First-principles data

HLE17 gives the (0001) surface of Co2Si3 (No. 164) (slab thickness = 13.9 Å) a WF of 5.82 eV. M06-SX predicts that FrRbK2Cl4 (No. 10) has a volume per atom of 36.1 A^3/atom. HSE06 predicts that a neutral cadmium interstitial in ordered CdS0.4Se0.6 (No. 119) (30-atom supercell, elemental reference states) (remark: doubtful: it includes the strain energy of another functional's geometry) has a defect formation enthalpy ΔHf of 2.73 eV. r2SCAN gives Hf3Zr9Mo3C14F (No. 8) a density of states within about 0.4 eV of the Fermi energy of 0.256 states/eV per atom. EAM (force field) predicts that the (0001) surface of Ti6Ta2Mo (No. 147) (slab thickness = 11.2 Å) (remark: doubtful) has a specific surface energy of 1.89 J/m². PBEsol gives a molybdenum-on-chromium substitution in Sc2CrIr5B2 (No. 127) (substitution level 1/4) a density of states within about 0.4 eV of the Fermi energy of 0.506 states/eV per atom, a spin polarization near the Fermi level of 39.92 %, a net spin magnetic moment per cell of 8.567 μ_B and a largest on-site spin moment of 2.614 μ_B. r²SCAN+D3(BJ)-ATM predicts that the (110) surface of Mg2RhAu (No. 123) (slab thickness = 11.4 Å) has a density of states within about 0.2 eV of the Fermi energy of 0.335 states/eV per atom. PBEsol predicts that a neutral H interstitial in YAgZrS4 (Imma) (28-atom cell, from the pure elements) has a defect formation enthalpy ΔHf of 0.78 eV. PBEsol predicts that a lead-on-silicon substitution in ordered LaRuGe0.5Si0.5 (No. 99) (substitution level 1/4) has a density of states within about 0.4 eV of the Fermi energy of 0.710 states/eV per atom. LDA predicts that the (100) surface of Cd5S2Te3 (Imm2) (8.8 Å film) has an ionisation energy of 5.68 eV. PBEsol predicts that KNp2Se6 (No. 71) has an a-axis lattice constant of 4.010 Å, a b lattice parameter of 5.404 Å and a cell length c of 21.40 Å. Experiment gives it a = 4.038, b = 5.525, c = 21.558 Å (296 K, diffraction, on the paper's own axes). PBEsol gives a neutral gallium vacancy (4-fold site) in La2Ir4CuGa3 (No. 115) (30-atom supercell, elemental reference states) a defect formation enthalpy ΔHf of 2.84 eV.